Calculated properties

| Compound | Symmetry | Case | Theory | Remark | Result | measured |
|---|---|---|---|---|---|---|
| F4 O1 Rb2 V1 | P4mm | - | DFT-r2SCAN | - | calculated electronic band gap 1.21 eV | - |
| palmierite-type Ba3Nb2O8 | R-3m | - | DFT-r2SCAN | - | calculated electronic band gap 5.27 eV | - |
| alpha-LiFeO2-type LiInO2 | - | - | r2SCAN+rVV10 | - | crystal density 5.94 g/cm^3; E_compound − E_competing phases -44 meV/atom; cohesion energy 4.49 eV per atom | - |
| F4 Na4 Ni1 O1 | R-3m | - | r2SCAN+U | - | crystal density 3.51 g/cm^3; E_compound − E_competing phases 81 meV/atom | - |
| Li3Ni3MnO8 | C2/m | - | DFT-r2SCAN | the magnetic order is undecided | largest local moment 2.45 Bohr magnetons; volume magnetization μ0M 0.17 T; ferromagnetic stabilization energy relative to the lowest competing magnetic order -43 meV per magnetic atom | - |
| Cl6 Cs2 Hf1 | Fm-3m | - | an optimally tuned hybrid with spin-orbit coupling | - | calculated electronic band gap 7.62 eV | optical gap = 5.6 eV (powder, photoluminescence excitation maximum of the intrinsic 375 nm emission) |
| Br2 H1 Tl1 V1 | Cmcm | - | DFT-HSE06 | - | largest local moment 1.89 Bohr magnetons; volume magnetization μ0M 0.00 T; ferromagnetic stabilization energy relative to the lowest competing magnetic order -180 meV per magnetic atom | - |
| Cs2Cr3SnO12 | R32 | - | DFT-r2SCAN | - | net spin moment 0.00 μB per atom | - |
| Pb1 Sb2 Sr1 | P4/mmm | - | optB86b-vdW | - | ΔHf -0.49 eV per atom | - |
| Ac4 Bi1 Br1 O4 | C2/m | - | r2SCANh | - | calculated lowest direct bandgap 0.44 eV; crystal density 8.44 g/cm^3 | - |
| Cs1 I11 Nb6 | P6_322 | - | r2SCAN+rVV10 | - | crystal density 5.48 g/cm^3; E_compound − E_competing phases -21 meV/atom; cohesion energy 3.91 eV per atom | - |
| Be2 Os4 Si3 | Cmmm | - | DFT-r2SCAN | - | mean atomic volume 11.8 Å³ per atom | - |
| Ag5 Hf2 Zr2 | I4/mmm | no spin | DFT-r2SCAN | - | K0 109 GPa | - |
| MnV2O3(OH)3 | P1 | - | r2SCAN+U+rVV10 | the magnetic order is undecided | largest local moment 4.13 Bohr magnetons; volume magnetization μ0M 0.82 T; ferromagnetic stabilization energy relative to the lowest competing magnetic order 1 meV per magnetic atom | - |
| Cu2S | P-1 | - | DFT-r2SCAN | - | mean atomic volume 16.2 Å³ per atom | Cu2S (P43212): volume = 15.02 Å³/atom (diffraction) |
| Fe2 Mn3 Se6 | C2 | - | DFT-HSE06 | - | calculated lowest direct bandgap 1.87 eV | - |